Simulation summary

Q: What does r2SCAN meta-GGA give for ReSTe [F-43m, No. 216] (-1.5% uniaxial deformation along [110]) (remark: doubtful: the gap is so narrow that the bands may be crossed or inverted)?
A: The computed Eg^dir is 0.650 eV.

Task: estimate the AM05 result for As2Au2BaPb [P-3m1, No. 164].
Answer: computed bandgap 0.00 eV

Task: estimate the r2SCAN meta-GGA result for Al5C3N [P63mc, No. 186].
Answer: volume per atom 11.3 Å^3/atom
In experiments on Al5C3N (P63mc), the volume is 11.22 Å³/atom (diffraction).

Q: What does GLLB-SC give for CdPbSe2 [P63mc, No. 186] (-3% uniaxial deformation along [11-20])?
A: The hole conductivity effective mass (directional harmonic mean) is 1.253 mₑ.

Q: What does mBEEF give for Co4Ge3Ti [I4/mmm, No. 139] (ε_biax = +2.4% in the (001) plane)?
A: The net magnetic moment μ is 0.47 μB per atom.

Q: What does r2SCAN meta-GGA give for Ag2Hg7 [P-31m, No. 162]?
A: The near-Fermi-level density of states (DOS, window half-width ≈ 0.2 eV) is 0.310 states/eV per atom.

Q: What does BEEF-vdW give for Ge2S3Sn [P-3m1, No. 164]?
A: The bulk modulus K is 55 GPa.

Q: What does DFT-LDA give for RuTa5W4 [P4/mmm, No. 123]?
A: The near-Fermi-level density of states (DOS, window half-width ≈ 0.2 eV) is 0.501 states/eV per atom.

Q: What does PBEsol+DMFT give for CdNi7 [Fm-3m, No. 225]?
A: The largest long-lived d-shell local moment in the paramagnetic state is 0.283 μ_B, the largest unscreened (instantaneous) d-shell local moment is 1.032 μ_B and the quasiparticle mass enhancement is 2.273.

Q: What does r2SCAN meta-GGA give for LuCuP2Se6 [P-31c] (remark: doubtful: it includes the strain energy of another functional's geometry)?
A: The E_f is -0.62 eV atom⁻¹.

Task: estimate the r2SCAN meta-GGA result for BaLiP [P63/mmc].
Answer: volume per atom 25.6 Å^3/atom

Q: What does MACE-MPA-0 (machine-learned potential) give for Ru3Cu [Pmm2]?
A: The modulus of rigidity (Hill average) is 113.1 GPa, the modulus of elasticity (Hill average) is 297.9 GPa, the Voigt-Reuss-Hill Poisson ratio ν_VRH is 0.317, the aggregate compressional wave velocity VP is 6.086 km s⁻¹, the S-wave velocity of the polycrystalline material is 3.153 km s⁻¹ and the Debye temperature from elastic constants is 442.6 K.

Q: What does PET-OMat-S (machine-learned potential) give for In3Ga4N3As4 [R3m]?
A: The bulk modulus K is 70 GPa.

Task: estimate the r2SCAN meta-GGA result for CuGaSi2O6 [R3] (remark: doubtful).
Answer: hole conductivity effective mass (directional harmonic mean) 4.577 mₑ

Q: What does MACE-MPA-0 (machine-learned potential) give for GaHfMnPd [F-43m, No. 216]?
A: The lowest optical phonon frequency at Γ (imaginary shown as negative) is 128.2 cm^-1.

Task: estimate the GGA-PBEsol result for AuFeTi4 [P4/mmm, No. 123].
Answer: E_f -0.33 eV atom⁻¹

Q: What does r2SCAN meta-GGA give for RePd4Ag [Pmmm]?
A: The volume per atom is 15.1 Å^3/atom.

Q: What does TM give for CaPt6Ti [P4/mmm, No. 123]?
A: The computed bandgap is 0.00 eV.

Q: What does LAK give for AlLa3Mg2O8 [Amm2, No. 38] (remark: doubtful)?
A: The hole conductivity effective mass (directional harmonic mean) is 2.129 mₑ.

Task: estimate the r²SCAN+rVV10 result for F8Sn3 [P21/c, No. 14].
Answer: volume per atom 15.0 Å^3/atom

Task: estimate the HISS result for Ge2Sc [Cmcm, No. 63] (+1.12% shear, axes [100] and [001]).
Answer: computed bandgap 0.00 eV
When unstrained Ge2Sc (Cmcm) is measured, the band gap is 0 eV (a metal, no gap).

Q: What does PET-OMat-S (machine-learned potential) give for InGaTeS [Cm] (Cm order with 50% unlike pairs) (remark: doubtful: it includes the strain energy of another functional's geometry)?
A: The total energy with respect to the Pm configuration with 100% unlike-atom pairs is 26.62 meV/atom.

Q: What does GGA-PBEsol give for LaCe2SnO [P4/mmm]?
A: The mass per unit volume is 7.967 g cm⁻³, the nearest-neighbor distance averaged over all atoms is 2.623 Å, the cell parameter a is 4.811 Å, the c-axis lattice parameter is 4.986 Å and the mean bond length between the Ce site and its 2 nearest neighbours is 2.406 Å.

Q: What does r2SCAN meta-GGA give for CIn2Mo2 [P63/mmc, No. 194]?
A: The near-Fermi-level density of states (DOS, window half-width ≈ 0.2 eV) is 0.453 states/eV per atom.

Q: What does GGA-PBEsol give for ZrPtGe [Pnma] (-0.5% biaxial strain in the (001) plane)?
A: The near-Fermi-level density of states (DOS, window half-width ≈ 0.4 eV) is 0.283 states/eV per atom, the strain-induced change in total energy is 0.943 meV/atom and the mean in-plane stress σ∥ (positive = tensile) is -1.614 GPa.

Task: estimate the r²SCAN+D3(BJ) result for As2C2F12N2Te4 [P21/c, No. 14] (P = 2 GPa).
Answer: CBM effective mass 1.54 mₑ

Q: What does vdW-DF-cx give for PtSe2Te2Zr [P-3m1, No. 164]?
A: The near-Fermi-level density of states (DOS, window half-width ≈ 0.2 eV) is 0.234 states/eV per atom.

Task: estimate the PET-OMat-S (machine-learned potential) result for HfTa2Zn3 [P4/mmm, No. 123].
Answer: lowest optical phonon frequency at Γ (imaginary shown as negative) 81.03 cm^-1

Task: estimate the r²SCAN+rVV10 result for Cd8Se5Te3 [Cm, No. 8].
Answer: volume per atom 29.5 Å^3/atom

Task: estimate the GGA-PBEsol result for SrGaB2O6 [R-3].
Answer: computed bandgap 0.00 eV

Q: What does HISS give for Ta3Ti2W3 [Immm, No. 71]?
A: The volume per atom is 16.8 Å^3/atom.

Task: estimate the PET-OMat-S (machine-learned potential) result for Cr8Al [I4/mmm] (-0.5% uniaxial strain along [001]).
Answer: strain-induced change in total energy 0.299 meV/atom and axial stress under uniaxial loading (tensile positive) -1.620 GPa